{"formula": "tetragonal Cd-Zr-Au compound CdZr2Au3", "sg": "P4/mmm, no. 123", "xc": "PBEsol", "remark": "doubtful", "intraband plasma frequency ωp (E ∥ c) [eV]": 4.710}
{"formula": "ScIrGa2", "sg": "Cmcm", "case": "at 1.5 GPa", "xc": "PET-OMat-S (machine-learned potential)", "remark": "without LO-TO splitting", "highest-frequency Γ mode without LO–TO splitting [cm-1]": 228}
{"formula": "orthorhombic In3AsN2", "sg": "Cmc2_1, no. 36", "xc": "PBEsol", "V/N [Å³ per atom]": 18.8}
{"formula": "trigonal Mg-Pd-Cu compound MgPd3Cu2", "sg": "P-3m1, no. 164", "xc": "PBEsol", "K0 [GPa]": 155}
{"formula": "cubic gold sulfide (Au2S)", "sg": "Pn-3m, no. 224", "case": "+1.6% uniaxial strain along [111]", "xc": "DD-r2SCANH", "calculated energy band gap [eV]": 3.24}
{"formula": "Sc2Mg", "sg": "Cmcm", "xc": "LDA", "density of states within about 0.2 eV of the Fermi energy [states/eV per atom]": 1.430}
{"formula": "rhombohedral potassium niobium oxide (KNbO3)", "sg": "R-3, no. 148", "xc": "SCAN+rVV10", "V/N [Å³ per atom]": 14.9, "measured": "KNbO3 (P4mm): volume 12.98 Å³/atom (diffraction)"}
{"formula": "trigonal GaB2NSb2", "sg": "P3m1, no. 156", "xc": "PBEsol", "density of states within about 0.2 eV of the Fermi energy [states/eV per atom]": 0.095, "VRH shear modulus G [GPa]": 67.59, "Hill-averaged Young's modulus [GPa]": 166.6, "single-crystal elastic constant C11 [GPa]": 203.8, "single-crystal elastic constant C12 [GPa]": 61.01, "single-crystal elastic constant C13 [GPa]": 39.59}
{"formula": "tetragonal Sc-Pt-Ag compound Sc2PtAg", "sg": "P4/mmm, no. 123", "xc": "LDA", "calculated energy band gap [eV]": 0.00}
{"formula": "rhombohedral MgHg4S4Se", "sg": "R3m, no. 160", "case": "-0.8% biaxial strain in the (0001) plane", "xc": "HSE06", "V/N [Å³ per atom]": 25.8}
{"formula": "Bi3SbSe2Te4", "sg": "R3m", "case": "+0.75% uniaxial strain along [1-100]", "xc": "HSE06+D3(BJ)", "V/N [Å³ per atom]": 30.1}
{"formula": "orthorhombic SnHfSi2O8", "sg": "Cmm2, no. 35", "xc": "r2SCAN", "density [g/cc]": 6.697, "avg. NN distance rNN [Å]": 1.831, "lattice parameter along the a axis [Å]": 6.304, "lattice constant b [Å]": 6.370, "c-axis lattice parameter [Å]": 5.944, "average distance from the Hf site to its 6 nearest neighbors [Å]": 2.054}
{"formula": "trigonal Be4Zn4S5Se3", "sg": "P3m1, no. 156", "xc": "PBEsol", "single-crystal elastic constant C13 [GPa]": 43.75, "single-crystal elastic constant C33 [GPa]": 166.7, "single-crystal elastic constant C44 [GPa]": 36.05, "Poisson's ratio (Voigt–Reuss–Hill average)": 0.278, "speed of sound (longitudinal, polycrystalline) [km s⁻¹]": 5.771, "polycrystalline transverse sound velocity [km s⁻¹]": 3.199}
{"formula": "rhombohedral GaAlB2N4", "sg": "R3m, no. 160", "case": "-1% biaxial strain in the (0001) plane", "xc": "r2SCAN", "out-of-plane strain ε⊥ for the (0001) orientation [%]": 0.303}
{"formula": "CaAg3Si2", "sg": "Cmmm", "case": "on the lattice of CaAg3Ga2", "xc": "HSE06", "density of states within about 0.2 eV of the Fermi energy [states/eV per atom]": 0.276}
{"formula": "tetragonal Ru-In compound RuIn3", "sg": "P4_2/mnm, no. 136", "case": "+3.6% shear strain between [001] and [110]", "xc": "PBEsol", "strain energy [meV per atom]": 6.007, "σ_shear [GPa]": 2.422}
{"formula": "monoclinic ScIn2S4Br", "sg": "C2/m, no. 12", "xc": "PET-MAD-S 1.6 (machine-learned potential)", "min. optical phonon freq. at Γ (imag. as negative) [cm-1]": -118.0}
{"formula": "chalcopyrite BeSiN2", "xc": "PET-MAD-S 1.6 (machine-learned potential)", "enthalpy of formation [eV per atom]": -1.43}
{"formula": "Sn4PbGeSi2", "sg": "Cm", "xc": "r2SCAN", "minimum distance from Si to its nearest neighbors [Å]": 2.420, "first-shell Si bond distance (max.) [Å]": 2.687}
{"formula": "Ga2TeS", "sg": "P-3m1", "xc": "r2SCAN+D3(BJ)", "min. optical phonon freq. at Γ (imag. as negative) [cm-1]": 20.10}
{"formula": "orthorhombic calcium oxide (CaO2)", "sg": "Cmcm, no. 63", "xc": "SevenNet-l3i5 (machine-learned potential)", "enthalpy of formation [eV per atom]": -1.93, "measured": "CaO2 (CaC2 type, I4/mmm): formation enthalpy -157.5 kcal/mol (298 K)"}
{"formula": "orthorhombic strontium hafnium oxide (SrHfO3)", "sg": "Cmcm, no. 63", "case": "-2% biaxial strain in the (001) plane", "xc": "HSE06", "calculated energy band gap [eV]": 5.47, "measured": "unstrained SrHfO3 (cubic perovskite, Pm-3m): band gap 6.1 eV"}
{"formula": "B2 CoFe", "xc": "WC", "net magnetic moment μ [μ_B/atom]": 2.27, "measured": "saturation moment per atom 2.42 μB (magnetization)"}
{"formula": "tetragonal HfSiO4", "sg": "I4_1/amd, no. 141", "case": "+3% biaxial strain in the (001) plane", "xc": "r2SCAN", "lattice parameter along the a axis [Å]": 6.779, "c-axis lattice parameter [Å]": 5.873, "density [g/cc]": 6.658, "avg. NN distance rNN [Å]": 1.725, "minimum distance from Hf to its nearest neighbors [Å]": 2.194, "first-shell Hf bond distance (max.) [Å]": 2.237, "measured": "unstrained HfSiO4 (hafnon, I41/amd): density 6.97 g/cm³ (calculated from X-ray cell, synthetic); unstrained HfSiO4 (zircon type (hafnon), I41/amd): a = 6.573 Å (synthetic)"}